First-principles data

Formula & Space group & System & Functional & Remark & Result & experiment \\
\hline
monoclinic AlGaN$_{2}$ & Cm & - & rev-vdW-DF2 & - & calculated smallest direct gap 2.970 eV & - \\
monoclinic PdS$_{3}$Si & C2/m & - & LDA & - & calculated band gap 0.99 eV & - \\
Mg4SeTe3 & I-42m & -1.6% biaxial strain in the (001) plane & evGW@r²SCAN & - & calculated band gap 4.02 eV & - \\
rhombohedral Li$_{2}$MgN$_{2}$Zn & R3m & - & r2SCAN & - & hole mass (harmonic mean over directions) 0.524 m_e & - \\
tetragonal AsO$_{8}$V$_{2}$Y & I-4m2 & - & LDA & - & formation energy -2.59 eV/atom & - \\
orthorhombic Ni$_{5}$Ti & Cmmm & - & SevenNet-l3i5 (machine-learned potential) & - & bulk modulus 184 GPa & - \\
tetragonal TaTi$_{3}$ & I4/mmm & - & PBEsol & - & resistivity times mean free path, ρλ (in the basal plane) 6.564 10⁻¹⁶ Ω m²; resistivity times mean free path, ρλ (along c) 5.414 10⁻¹⁶ Ω m² & - \\
tetragonal Ag$_{2}$AlLaMg & I-4m2 & cell parameters taken from MgLaCu$_{2}$Al & PBEsol & - & mean distance to the nearest neighbour 2.690 Å; mean distance from the Ag site to its 5 nearest neighbours 2.567 Å & - \\
rhombohedral Cd$_{3}$Te$_{7}$Zn$_{4}$ & R3m & - & PBEsol & - & lowest optical phonon at the zone centre (negative if imaginary) 18.49 cm⁻¹ & - \\
In2Sn & P63/mmc & - & LDA & - & density of states within about 0.2 eV of the Fermi level 0.475 states/eV per atom & - \\
tetragonal Cl$_{2}$F$_{2}$KV & P4/mmm & - & HSE06 & - & largest spin moment on one atom 1.862 μB & - \\
ZrCuSn & P-6m2 & on the lattice of ZrCuGa & rev-vdW-DF2 & - & density of states within about 0.4 eV of the Fermi level 0.427 states/eV per atom & - \\
rhombohedral B$_{2}$Ga$_{2}$InSb$_{5}$ & R3m & - & r²SCAN+SOC & - & density of states within about 0.2 eV of the Fermi level 0.073 states/eV per atom & - \\
PtRhB2 & F222 & - & r²SCAN+SOC & doubtful: it includes the strain energy of another functional's geometry & energy of mixing from PtB and RhB in the I4/mmm structure -10.15 meV/atom & - \\
trigonal S$_{3}$Se$_{3}$Te$_{2}$Ti$_{4}$ & P3m1 & - & r²SCAN+rVV10 & - & bulk modulus 34 GPa & - \\
rhombohedral Cl$_{6}$Cu$_{2}$Ge & R-3 & - & LDA & - & bulk modulus 32 GPa & - \\
alpha-tungsten trioxide & P4/nmm & under +4.5% shear between [001] and [110] & r²SCAN0 & - & calculated band gap 2.79 eV & unstrained WO3 (P21/c): band gap = 2.7 eV (indirect) \\
tetragonal ClLi$_{2}$RbSe & I4mm & - & HSE06 & - & density 2.889 g/cm³; mean distance to the nearest neighbour 2.697 Å; lattice constant a 4.248 Å; lattice constant c 13.62 Å; mean distance from the Rb site to its 20 nearest neighbours 3.921 Å & - \\
rhombohedral As$_{2}$B$_{3}$InSb$_{2}$ & R3m & - & LDA & - & density of states within about 0.2 eV of the Fermi level 0.155 states/eV per atom & - \\
trigonal Cu$_{2}$In$_{3}$ & P-3m1 & - & BEEF-vdW & - & formation energy 0.07 eV/atom & - \\
Y3LuB4 & Cm & - & r2SCAN & - & mean distance from Y to its 6 nearest neighbours 2.686 Å; mean distance from Lu to its 6 nearest neighbours 2.628 Å & - \\
tetragonal As$_{2}$Ru$_{2}$Sr & I4/mmm & - & HSE06 & - & volume 19.5 Å³/atom & - \\
trigonal BrH$_{3}$Sr$_{2}$ & P-3m1 & - & SOGGA & - & calculated band gap 1.69 eV & - \\
orthorhombic LaN$_{6}$W$_{2}$Y & Amm2 & - & r2SCAN & - & mean electron effective mass 0.80 m_e & - \\
Pt3Rh & Pm-3m & - & r²SCAN+SOC & - & formation energy -0.02 eV/atom & - \\
TiZn2 & P-62m & - & LDA & doubtful: it includes the strain energy of another functional's geometry & formation energy -0.20 eV/atom & - \\
monoclinic Ag$_{2}$C$_{4}$KN$_{4}$Na & P2/m & at a pressure of 8 GPa & PBEsol & - & volume 13.9 Å³/atom & - \\
orthorhombic Cd$_{2}$HgSSe$_{3}$Zn & Pmm2 & (001) biaxial strain, ε = -1.2% & PET-MAD-S 1.6 (machine-learned potential) & without LO-TO splitting & highest zone-center phonon frequency 270 cm-1 & - \\
4H-zinc sulfide & P6$_{3}$mc & uniaxial strain ε = +0.8% along [0001] & PET-OMAD-S (machine-learned potential) & - & volume 19.3 Å³/atom & unstrained ZnS (4-layer polytype, P63mc): volume = 19.81 Å³/atom (diffraction) \\
monoclinic AsCl$_{4}$Sb$_{3}$Te$_{4}$ & Cm & under biaxial strain of -3% in the (001) plane, other dimensions fixed & rVV10 & - & calculated smallest direct gap 0.727 eV & - \\
Ta2MnRu & Fm-3m & - & HSE12 & without LO-TO splitting & highest zone-center phonon frequency 283 cm-1 & - \\
Ag2HgSiSe3Te & Cm & +0.75% biaxial strain in the (001) plane & PET-OMat-S (machine-learned potential) & without LO-TO splitting & highest zone-center phonon frequency 368 cm-1 & - \\